First-principles data

Q: What does PET-OMAD-S (machine-learned potential) give for GaB12C2 (space group R-3m) (remark: without LO-TO splitting)?
A: The highest-frequency Γ mode without LO–TO splitting is 1060 cm⁻¹.

Task: estimate the PET-OMat-S (machine-learned potential) result for CuFeMoZn (space group P4mm) (remark: without LO-TO splitting).
Answer: highest-frequency Γ mode without LO–TO splitting 253 cm⁻¹

Q: What does MACE-MPA-0 (machine-learned potential) give for ordered AlAs0.8Sb0.2 (space group Cm) (remark: without LO-TO splitting)?
A: The highest-frequency Γ mode without LO–TO splitting is 335 cm⁻¹.

Q: What does DFT-PBEsol give for Al2LuO6Y (space group P-3m1) (-3.6% biaxial strain parallel to (0001), zero out-of-plane strain) (remark: without LO-TO splitting)?
A: The highest-frequency Γ mode without LO–TO splitting is 890 cm⁻¹.

Q: What does DFT-PBEsol give for As2MgSi (space group Pna2_1) (remark: without LO-TO splitting)?
A: The highest-frequency Γ mode without LO–TO splitting is 401 cm⁻¹.

Task: estimate the MACE-MPA-0 (machine-learned potential) result for B1 HfN (under an applied pressure of 10 GPa) (remark: without LO-TO splitting).
Answer: highest-frequency Γ mode without LO–TO splitting 427 cm⁻¹

Task: estimate the DFT (r2SCAN) result for WSiC2 (space group P3m1) (remark: without LO-TO splitting).
Answer: highest-frequency Γ mode without LO–TO splitting 831 cm⁻¹

Q: What does MACE-MPA-0 (machine-learned potential) give for CaCl3Tl (space group Pm-3m) (remark: without LO-TO splitting)?
A: The highest-frequency Γ mode without LO–TO splitting is 253 cm⁻¹.

Q: What does DFT (LDA) give for a two-dimensional (2D) nanosheet of SeTeV (constrained to the NbTeSe lattice) (remark: without LO-TO splitting)?
A: The highest-frequency Γ mode without LO–TO splitting is 313 cm⁻¹.

Task: estimate the WC result for KNaHI (space group P4mm) (remark: without LO-TO splitting).
Answer: highest-frequency Γ mode without LO–TO splitting 760 cm⁻¹

Task: estimate the DFT-PBEsol result for GeSeTh (space group I4/mmm) (constrained to the ThGeTe lattice) (remark: without LO-TO splitting).
Answer: highest-frequency Γ mode without LO–TO splitting 163 cm⁻¹

Q: What does PET-OMAD-S (machine-learned potential) give for a two-dimensional (2D) nanosheet of Cl3Y (biaxial in-plane strain ε = +0.75%) (remark: without LO-TO splitting)?
A: The highest-frequency Γ mode without LO–TO splitting is 296 cm⁻¹.

Task: estimate the rigid-ion Morse (force field) result for ordered Zn2Ge0.5Si0.5O4 (space group P3m1) (remark: without LO-TO splitting).
Answer: highest-frequency Γ mode without LO–TO splitting 897 cm⁻¹

Task: estimate the PET-OMAD-S (machine-learned potential) result for HfZr5N6 (space group C2/m) (remark: without LO-TO splitting).
Answer: highest-frequency Γ mode without LO–TO splitting 540 cm⁻¹

Task: estimate the DFT-PBE result for ordered Cd0.8Zn0.2Se0.8Te0.2 (space group R3m) (remark: without LO-TO splitting).
Answer: highest-frequency Γ mode without LO–TO splitting 210 cm⁻¹

Task: estimate the DFT (r2SCAN) result for L12 GaPt3 (space group Pm-3m) (remark: without LO-TO splitting).
Answer: highest-frequency Γ mode without LO–TO splitting 194 cm⁻¹

Q: What does DFT-PBEsol give for Al2Ge2La (space group P-3m1) (remark: without LO-TO splitting)?
A: The highest-frequency Γ mode without LO–TO splitting is 295 cm⁻¹.

Q: What does DFT-PBEsol give for w-BN (remark: without LO-TO splitting)?
A: The highest-frequency Γ mode without LO–TO splitting is 1119 cm⁻¹.
Experimentally, BN (hexagonal, AA' stacking, P63/mmc) has a highest zone-centre phonon of 1366 cm⁻¹ (Raman spectroscopy).

Q: What does DFT-PBE give for rock-salt NTi (+1.5% uniaxial strain parallel to [111]) (remark: without LO-TO splitting)?
A: The highest-frequency Γ mode without LO–TO splitting is 501 cm⁻¹.

Task: estimate the DFT-PBEsol result for CaF2-type NiSi2 (+1.5% uniaxial strain parallel to [001]) (remark: without LO-TO splitting).
Answer: highest-frequency Γ mode without LO–TO splitting 336 cm⁻¹

Q: What does PET-OMAD-S (machine-learned potential) give for N8Si5Zr (space group F-43m) (remark: without LO-TO splitting)?
A: The highest-frequency Γ mode without LO–TO splitting is 1048 cm⁻¹.

Q: What does DFT-PBE give for a sheet of GeSe (+1.5% biaxial strain in its plane) (remark: without LO-TO splitting)?
A: The highest-frequency Γ mode without LO–TO splitting is 231 cm⁻¹.

Task: estimate the PET-MAD-S 1.6 (machine-learned potential) result for a sheet of TaAsCl (+0.8% uniaxial strain along a shortest lattice vector) (remark: without LO-TO splitting).
Answer: highest-frequency Γ mode without LO–TO splitting 298 cm⁻¹

Task: estimate the DFT-PBE result for KI (space group Pm-3m) (+2.4% biaxial strain in the (110) plane) (remark: without LO-TO splitting).
Answer: highest-frequency Γ mode without LO–TO splitting 68 cm⁻¹
When KI (Fm-3m) is measured, the highest zone-centre phonon is 101 cm⁻¹ (film, far-infrared transmission).